1. AuCuBa4As2 (P4/mmm, no. 123): LDA+U volume per atom 28.7 Å³/atom
2. Al2GaInP2SbAs (Cm, no. 8), -3% biaxial strain in the (010) plane: PET-OMat-S+D3(BJ) (machine-learned potential) volume per atom 23.3 Å³/atom
3. Al4NiCo5Ta2 (I4/mmm, no. 139): DFT (PBEsol) volume per atom 12.1 Å³/atom
4. Ba2ZnAsBi (Cmc21, no. 36): MACE-MPA-0 (machine-learned potential) volume per atom 35.7 Å³/atom
5. BaPbCoGe2 (I4mm): DFT (LDA) volume per atom 21.2 Å³/atom
6. CaCdCu4O6 (Pmm2), +1% biaxial strain in the (001) plane: DFT (r2SCAN) volume per atom 12.1 Å³/atom
7. SnPbO3 (R-3c, no. 167): rev-vdW-DF2 volume per atom 13.8 Å³/atom; vs expt.: SnPbO3 (Fd-3m): volume = 15.39 Å³/atom (diffraction)
8. Bi2Mn6P (P-62m, no. 189), no spin: DFT (PBEsol) volume per atom 14.2 Å³/atom
9. Zn2Cd4S3Te3 (P3m1, no. 156): PET-OMat-S+D3(BJ) (machine-learned potential) volume per atom 27.6 Å³/atom
10. PtFe4 (I4/m, no. 87): PET-OMat-S (machine-learned potential) volume per atom 12.6 Å³/atom
11. AgW3 (Fm-3m): PET-OMat-S (machine-learned potential) volume per atom 16.4 Å³/atom
12. Rh3Cr (Pm-3m, no. 221), +2.4% uniaxial strain along [111]: SevenNet-0 (machine-learned potential) volume per atom 14.0 Å³/atom
13. Ga2AlAs2Sb (P3m1): M06-SX volume per atom 24.5 Å³/atom
14. Sc6S2Se2Te5 (C2/m, no. 12), at 1 GPa: PET-OMAD-S+D3(BJ) (machine-learned potential) volume per atom 23.7 Å³/atom
15. AuSnBi (Cm): DFT (PBEsol) volume per atom 26.5 Å³/atom
16. Ag4TiMg (Cmmm, no. 65), -0.75% uniaxial strain along [100]: hybrid DFT (HSE06) volume per atom 17.2 Å³/atom